Simulation summary

| Crystal | Space group | Theory | Bulk modulus [GPa] | experiment |
|---|---|---|---|---|
| sillenite bismuth silicon oxide | - | revPBE+D3 | 63 | bulk modulus 63 GPa (powder, synchrotron X-ray diffraction under pressure) |
| zinc-blende aluminum antimonide | - | GGA-PBE | 49 | bulk modulus 58.2 GPa (zincblende) |
| tetragonal Mn<sub>7</sub>SiO<sub>12</sub> | I4<sub>1</sub>/acd | HSE | 191 | - |
| B2 thallium(I) bromide | - | LAK | 24 | bulk modulus 21.6 GPa |
| NaCl-type calcium selenide | - | vdW-DF3-opt2 | 52 | bulk modulus 52 GPa (298 K, isothermal) |
| dwornikite (NiSO<sub>4</sub>·H<sub>2</sub>O) | - | PBE+U | 59 | bulk modulus 60 GPa (monoclinic kieserite type (alpha), high-pressure crystallography) |
| rock-salt NaCl | - | PET-OMAD, Reuss's bound at 300 K, on a structure that the potential relaxed and DFT didn't | 23 | bulk modulus 24.9 GPa (halite, 298 K, adiabatic) |
| tetragonal BaMn<sub>2</sub>P<sub>2</sub> | I4/mmm | r²SCAN | 56 | - |
| TbN | Fm-3m | revPBE+D3 | 166 | bulk modulus 176 GPa (high-pressure X-ray powder diffraction to 43 GPa) |
| ErPdSb | F-43m | MS2 | 104 | - |
| tetragonal zirconium orthosilicate (ZrSiO<sub>4</sub>) | I4<sub>1</sub>/amd | PET-OMAD, Reuss's bound at 300 K, on a structure that the potential relaxed and DFT didn't | 203 | bulk modulus 229.3 GPa (single crystal, 295 K, Voigt-Reuss-Hill average of measured adiabatic elastic constants) |
| filled skutterudite PrRu4P12 | - | rVV10 | 149 | bulk modulus 207 GPa (filled skutterudite) |
| chalcopyrite cadmium tin arsenide | I-42d | revPBE | 43 | - |
| H-phase Ti<sub>2</sub>AlN | - | r2SCAN0 | 185 | bulk modulus 169 GPa (MAX phase) |
| hexagonal tungsten tetraboride (WB<sub>4</sub>) | P6<sub>3</sub>/mmc | RPBE | 286 | WB4 (hexagonal hP10, P63/mmc): bulk modulus 262.5 GPa (single crystal, 295 K, single-crystal X-ray diffraction under pressure to 54 GPa) |
| Be4B | P4/nmm | PET-OMAD, Reuss's bound at 300 K, on a structure that the potential relaxed and DFT didn't | 122 | bulk modulus 132 GPa (ceramic, contains BeO and BeB2 impurities, some porosity) |
| α-iron(III) oxide | - | r2SCAN+rVV10 | 215 | bulk modulus 207 GPa (hematite) |
| karelianite (vanadium(III) oxide) | - | GGA-PBEsol | 255 | bulk modulus 175 GPa (karelianite, corundum type, 300 K) |
| zinc-blende ZnSe | F-43m | rVV10 | 57 | bulk modulus 62.4 GPa (zincblende) |
| cubic Zr<sub>3</sub>Al | Pm-3m | rVV10 | 101 | - |
| cubic ETO (EuTiO<sub>3</sub>) | Pm-3m | r2SCAN+D4 | 198 | bulk modulus 180.9 GPa (cubic perovskite, powder, 300 K, high-pressure x-ray diffraction) |
| rhombohedral BiFeO3 | R3c | r2SCAN+rVV10, Reuss's bound, as under hydrostatic pressure | 117 | bulk modulus 100 GPa (powder, synchrotron XRD in a diamond anvil cell at room temperature) |
| CuH | P63mc | HSE06+D3 | 123 | bulk modulus 72.5 GPa (298 K, DAC XRD compression) |
| C15 TaV2 | Fd-3m | revPBE+D3 | 218 | bulk modulus 200 GPa (C15, at low temperatures) |
| 2H-tin(IV) sulfide | P-3m1 | vdW-DF2 | 28 | bulk modulus 27.9 GPa |
| zinc-blende aluminum arsenide | F-43m | LAK | 73 | bulk modulus 77 GPa (zincblende) |
| cubic perovskite BZO | - | r2SCAN+D4 | 165 | - |
| rhombohedral potassium magnesium carbonate (K<sub>2</sub>Mg(CO<sub>3</sub>)<sub>2</sub>) | R-3m | optB88-vdW, Reuss's bound, as under hydrostatic pressure | 56 | bulk modulus 57 GPa (single crystal, synchrotron single-crystal XRD in a diamond-anvil cell) |
| calcite calcium carbonate | - | revTPSS | 75 | bulk modulus 73.3 GPa (295 K, Voigt-Reuss-Hill average of measured elastic constants) |
| ω-tungsten diboride | - | r2SCAN+D4 | 343 | bulk modulus 349 GPa (powder, ultrasonic) |
| alpha-chromium(III) oxide | - | r2SCAN0 | 253 | bulk modulus 232.2 GPa (α-Al2O3 type (trigonal), single crystal, 293 K, isothermal, Hill average, ultrasonic pulse) |
| Cs2W3O9(TeO3) | P63 | PBEsol, Reuss's bound, as under hydrostatic pressure | 44 | - |